| formula | space group | system | functional | remark | result | expt. |
|---|---|---|---|---|---|---|
| In$_{5}$As$_{4}$Sb | R3m | on the lattice of In5P4Sb | PBEsol | without LO-TO splitting | highest-frequency Γ mode without LO–TO splitting 241 cm-1 | - |
| FrRbK$_{2}$OBr$_{2}$ | I4mm | on the lattice of FrRbK2OI2 | PBEsol | - | calculated energy gap 1.07 eV | - |
| B19 TiAu | - | +1% biaxial strain in the (001) plane | PBEsol | - | cell volume per atom 16.4 Å^3/atom | unstrained TiAu (Pm-3m): volume 17.23 Å³/atom (diffraction) |
| Sr$_{2}$AlNbO$_{6}$ | Fm$\bar{3}$m | +1% biaxial strain in the (001) plane | MACE-MPA-0 (machine-learned potential) | - | total energy per atom referenced to zero strain 2.217 meV per atom; mean biaxial stress (tension positive) 2.849 GPa | - |
| 27R-SiC | - | +1.6% biaxial strain in the (0001) plane | MACE-MPA-0+D3(BJ) (machine-learned potential) | - | cell volume per atom 10.7 Å^3/atom | unstrained SiC (27-layer polytype, R3m): volume 10.34 Å³/atom (diffraction) |
| MgHg$_{3}$Te$_{4}$ | P$\bar{4}$m2 | - | PET-MAD-S 1.6 (machine-learned potential) | - | cell volume per atom 35.1 Å^3/atom | - |
| TaNbMo | Imma | - | vdW-DF-C09 | doubtful: it includes the strain energy of another functional's geometry | formation energy from the elements 0.07 eV per atom | - |
| TiSiO$_{4}$ | I$\bar{4}$ | +1.5% biaxial strain in the (001) plane | PBEsol | - | total energy per atom referenced to zero strain 2.379 meV per atom; mean biaxial stress (tension positive) 1.300 GPa | - |
| WAlS$_{4}$ | Cmmm | +3.6% shear strain between [100] and [001] | optB88-vdW | - | min. optical phonon freq. at Γ (imag. as negative) -127.2 cm-1 | - |
| InB$_{4}$NAs$_{4}$ | R3m | - | PBE0 | - | cell volume per atom 14.1 Å^3/atom | - |
| Cu$_{2}$Ga$_{2}$Se$_{3}$S | C2 | at 4 GPa | LDA | - | min. optical phonon freq. at Γ (imag. as negative) 63.27 cm-1 | - |
| zinc blende GaAs | - | +3.6% uniaxial strain along [111] | N12-SX | - | calculated energy gap 1.09 eV | unstrained GaAs (F-43m): band gap 1.4 eV (300 K) |
| PdPtSn$_{2}$S$_{8}$ | P$\bar{1}$ | - | HSE06+D3(BJ) | without LO-TO splitting | highest-frequency Γ mode without LO–TO splitting 361 cm-1 | - |
| B3As2Sb | I-4m2 | +2% biaxial strain in the (001) plane | PET-OMAD-S (machine-learned potential) | - | cell volume per atom 15.3 Å^3/atom | - |
| zinc blende BN | - | +2.25% shear strain between [110] and [001] | SevenNet-l3i5 (machine-learned potential) | - | min. optical phonon freq. at Γ (imag. as negative) 778.4 cm-1 | - |
| ZrS$_{2}$ | P6$_{3}$mc | +2% uniaxial strain along [11-20] | r2SCAN+D3(BJ) | - | cell volume per atom 23.3 Å^3/atom | - |